We ran r²SCAN+U on beta-NaFeO2 (remark: in its own antiferromagnetic order) and found that its net spin moment is 0.0 Bohr magnetons per atom. When NaFeO2 (R-3m) is measured, the saturation moment per atom is 1.25 μB (in a saturating field, pulsed-field magnetization to 25 T).
We ran r²SCAN+rVV10 on rhombohedral Bi and found that its elastic constant C33 is 34.4 GPa, its elastic constant C44 is 16.4 GPa and its elastic constant C66 is 27.6 GPa. Experiment gives Bi (R-3m) a C33 of 38.2 GPa (single crystal, 295 K), a C44 of 11.5 GPa (α-As type) and a C66 of 19.41 GPa (290 K, ultrasonic pulse echo).
When alpha-BiTaO4 is calculated with AM05, the average volume per atom is 14 Å³ per atom. Experimentally, it has a volume of 13.72 Å³/atom (diffraction).
We ran revPBE+D3 on wurtzite-stannite Cu2CdGeS4 and found that its average volume per atom is 19 Å³ per atom. In experiments on Cu2CdGeS4 (Pmn21), the volume is 19.85 Å³/atom (diffraction).